formula  symmetry  measured  theory  crystallographic density D_x [g/cc]  average distance from each atom to its closest neighbor [Å]  length of lattice vector a [Å]  c [Å]  avg. NN distance at the Ag site (6 neighbors) [Å]
delafossite AgAlO₂  R3̄m  a = 2.887, c = 18.316 Å (3-layer polytype, powder XRD)  DFT (PBE)  6.405  2.105  2.893  17.90  2.607